Y2C electride (space group R-3m) by MACE-MPA-0 (a learned potential that was trained on PBE), at its own relaxed structure and not DFT's -> mean atomic volume 23.3 A^3/atom [measured: volume = 22.71 Å³/atom (diffraction)]
SrIn2O4 (space group Pnma), on the r2SCAN structure by HSE06 with spin-orbit coupling -> calculated band gap 3.46 eV [measured: band gap = 3.8 eV (orthorhombic, powder, UV-vis diffuse reflectance)]
GdH2NO5 (space group P2_1) by optB86b-vdW -> ΔE_f -1.61 eV per atom
sodium nitrite (space group Imm2) by PBEsol -> calculated smallest direct gap 2.63 eV [measured: optical gap = 3.14 eV (293 K)]
tetragonal TlInSe2 (space group I4/mcm), on the r2SCAN+rVV10 structure by DD-RSH-CAM with spin-orbit coupling -> calculated band gap 1.01 eV [measured: band gap = 1.22 eV (single crystal, 300 K, indirect)]
L21 MnRu2Si by LDA -> ΔE_f -0.39 eV per atom
Th3P4-type Nd3Te4 by vdW-DF2 -> lattice parameter along the a axis 9.891 Å [measured: a = 9.43 Å (Th3P4 type)]
Mn5O12Si3 garnet by PBE+U -> ΔE_f -2.48 eV per atom